Q: What does r²SCAN+rVV10 give for MgCdSi2As4 in I-4?
A: The compression modulus is 69 GPa.

Task: estimate the r2SCAN result for Tl2Sc6N3S2 in P-3m1.
Answer: volume 16.1 Å³/atom

Q: What does r2SCAN give for Mn5GeB2 in #140?
A: The magnetic moment is 1.33 μB/atom.

Q: What does r²SCAN+rVV10 give for a (102)-oriented surface of In6Se7 in #11?
A: The specific surface energy is 0.43 J/m².

Task: estimate the r2SCAN result for Zn6Ba5Li5K7GeF36 in #8.
Answer: ρ_calc 4.41 g/cm3, energy above the lowest-energy combination of other phases 33 meV per atom and cohesive energy E_c 4.33 eV atom⁻¹

Task: estimate the r2SCAN result for W3Mg4TeO16 in #3.
Answer: compression modulus 147 GPa

Task: estimate the HSE06 result for Zn4Se3Cl2 in #31.
Answer: calculated electronic band gap 2.76 eV

Task: estimate the r²SCAN+rVV10 result for LaTlTe2 in #194.
Answer: ρ_calc 6.61 g/cm3 and cohesive energy E_c 4.21 eV atom⁻¹

Task: estimate the RPBE result for a (100)-oriented surface of ZrSc2S4 in #139.
Answer: RPBE adsorption energy of CO -0.54 eV

Task: estimate the HSE06 result for rocksaline WMgN2.
Answer: calculated direct band gap 2.41 eV and calculated band gap with SOC 1.61 eV

Task: estimate the r2SCAN result for GaInAs2 in #26.
Answer: ρ_calc 5.44 g/cm3, energy above the lowest-energy combination of other phases 25 meV per atom and cohesive energy E_c 3.14 eV atom⁻¹

Q: What does r²SCAN+rVV10 give for Bi6Sr4O19 in #197?
A: The elastic shear modulus is 34 GPa and the Young's modulus (Y) is 83 GPa.

Q: What does r2SCAN give for Ir2MgS4 in #227?
A: The elastic shear modulus is 45 GPa and the Young's modulus (Y) is 120 GPa.

Q: What does r2SCAN give for the (001) surface of H3P5O9 in P-1 (another cut) (remark: perhaps lowered by a distortion)?
A: The specific surface energy is 0.21 J/m².

Task: estimate the r2SCAN result for a neutral N monovacancy in RbB5C7N4 in #156.
Answer: total magnetic moment change ΔM upon vacancy formation 1 μB

Q: What does r²SCAN+rVV10 give for a (11-20)-oriented surface of Ga4Sb3As in #156?
A: The specific surface energy is 0.59 J/m².

Task: estimate the RPBE result for a (110)-oriented surface of Ru4YGe2 in #136.
Answer: N adsorption energy (RPBE) -0.42 eV

Q: What does r2SCAN give for Nb20Co3Pt6Al in Pm?
A: The elastic shear modulus is 97 GPa and the Young's modulus (Y) is 253 GPa.

Q: What does r²SCAN+rVV10 give for Ba4Li3CsAs3 in #187 (remark: the magnetic order is undecided)?
A: The magnetic moment is 0.05 μB/atom.

Q: What does r²SCAN+U give for ZnB2O4 in #82 (no spin)?
A: The ρ_calc is 4.32 g/cm3.
In the lab, ZnB2O4 (phase not stated) shows a density of 4.2 g/cm³ (single crystal).

Q: What does r2SCAN give for Sc7Y3O14 in #1?
A: The compression modulus is 180 GPa.

Q: What does r2SCAN give for a (010)-oriented surface of GaBa3N3 in #63?
A: The specific surface energy is 0.37 J/m².

Q: What does r²SCAN+rVV10 give for KLa2SbTe2 in P-3m1?
A: The elastic shear modulus is 21 GPa and the Young's modulus (Y) is 53 GPa.

Q: What does r2SCAN give for Fe3Sb in #194?
A: The magnetic moment is 2.03 μB/atom.

Task: estimate the r2SCAN result for a (001)-oriented surface of Mo7TaGe16 in #139.
Answer: specific surface energy 1.51 J/m²

Task: estimate the r²SCAN with independent particles and HSE06's gap, at 589 nm result for WCa3O6 in #146 (gap: HSE06, wavelength: 589, thickness: 500).
Answer: n at 589 nm (for ħω < direct E_g) 2.01 and refractive-index anisotropy Δn at 589 nm (when below the direct energy gap) 0.022

Task: estimate the r²SCANh result for Zn16SbP7N24 in Pm.
Answer: calculated electronic band gap 3.41 eV

Q: What does r2SCAN give for GaFe4B4 in #71?
A: The volume is 8.7 Å³/atom.

Q: What does r²SCAN+rVV10 give for the (10-11) surface of CaTe in P63/mmc?
A: The specific surface energy is 0.70 J/m².

Q: What does r2SCAN give for a (10-13)-oriented surface of Fe3Mn3Nb2Zr2Si2 in #187?
A: The specific surface energy is 2.29 J/m².

Task: estimate the r2SCAN result for IrRuPb2O7 in #74.
Answer: enthalpy of formation -1.14 eV atom⁻¹

Q: What does HSE06 give for GaAlO3 in Pna21?
A: The calculated electronic band gap is 5.47 eV.
In the lab, GaAlO3 (alloy, R-3c) shows a band gap of 6.45 eV (film, XPS energy-loss onset).